Zn2BeO3 (space group Cmc2_1, #36) / r2SCAN+rVV10 / D_calc: 5.30 g/cm^3 / energy above the convex hull of competing phases: 16 meV atom⁻¹ / cohesive energy of the solid: 4.71 eV atom⁻¹
Y5Si4(100) surface (space group P2_1/c, #14) / r2SCAN (remark: on (100), C next to Y, H to Si and Y) / activation barrier Ea for CH4(ads) dissociation calculated with the r2SCAN functional: 0.81 eV / r2SCAN activation energy for CH4 dissociation from the gas phase: 0.624 eV / r2SCAN final-state (FS) energy of CH4 split into neighbouring adsorbates: -0.46 eV / CH4 dissociation TS energy (r2SCAN): 0.62 eV
Ti3SiO (space group Cmcm) / r2SCAN+rVV10 / magnetic moment per atom: 0.00 μB/atom
CaZnGa6 (space group P4/mmm) / r2SCAN / formation enthalpy: -0.26 eV atom⁻¹
TaSbO4 (space group Pnna, #52) / r2SCAN / B0: 101 GPa
TbRh3Sn2 (space group P-3m1, #164) / r2SCAN / formation enthalpy: -0.71 eV atom⁻¹
Ni2B(211) surface (space group I4/mcm, #140), without spin polarization / r2SCAN / E_vac − EF: 5.23 eV
CuNiSe2(0001) surface (space group P3m1, #156), slab: large / RPBE / ΔE_ads(OOH) at the RPBE level: 3.78 eV
BaGa2As2(121) surface (space group P2_1/c, #14) / the study of adsorption in HSE06 (starting from r2SCAN's structures) / energy of adsorption of CO from the Heyd–Scuseria–Ernzerhof (HSE06) functional: -0.21 eV
Bi4Sb3S (space group Pm) / r2SCAN+rVV10 / volume: 31.4 Å³ per atom
Bi3ScO6 (space group Ia-3) / DD-RSH-CAM with spin-orbit coupling / calculated energy gap: 3.44 eV
BaCaTi2O6(010) surface (space group Amm2, #38) / r2SCAN / surface formation energy: 1.11 J m⁻²
Ag2CuAsTe4 (space group I-4, #82) / r2SCAN+rVV10 / calculated energy gap: 0.00 eV
double perovskite Nd2CoMnO6 / r2SCAN+U / D_calc: 7.13 g/cm^3 / energy above the convex hull of competing phases: -65 meV atom⁻¹
Ce2Nd2O7 (space group Cmcm, #63) / r2SCAN / G: 62 GPa / modulus of elasticity: 164 GPa; vs experimental value: Ce2Nd2O7 (C-type rare earth structure, Ia-3): Young's modulus 126 GPa (ceramic, 94.6% dense pellet, likely corrected to full density, sound velocity)
Mg5Ni9P7 (space group P-6, #174) / r2SCAN / magnetic moment per atom: 0.00 μB/atom
Ca2V2O7 (space group C2/m, #12) / r2SCAN+U / G: 32 GPa / modulus of elasticity: 84 GPa
Hf7TiO16 (space group P1, #1) / DD-r2SCANH with spin-orbit coupling / calculated energy gap: 5.35 eV
Li4P2O7 (space group P-1) / r2SCAN / volume: 10.9 Å³ per atom; vs experimental value: Li4P2O7 (P21/c): volume 10.96 Å³/atom (diffraction)
Nb4CuSi (space group P4/mcc, #124) / PBEsol / G: 92 GPa / modulus of elasticity: 240 GPa
Rh5Ga2As (space group Pbam) / r2SCAN / magnetic moment per atom: 0.00 μB/atom
Cu2PS4 (space group I-42m, #121) / r2SCAN / largest atomic magnetic moment: 0.20 μB / saturation magnetic polarisation Js: 0.07 T / absolute value of the spin polarization at EF: 64 % / energy change from FM to the most stable non-FM ordering: 8 meV per magnetic atom
yttrium scandium gallium garnet (Y3Sc2Ga3O12), gap: HSE06, wavelength: 589, thickness: 500 / r2SCAN / calculated Kane energy at the minimum direct band gap: 4.25 eV
Ru5Ir7(001) surface (space group Cm, #8) / r2SCAN / surface formation energy: 3.20 J m⁻²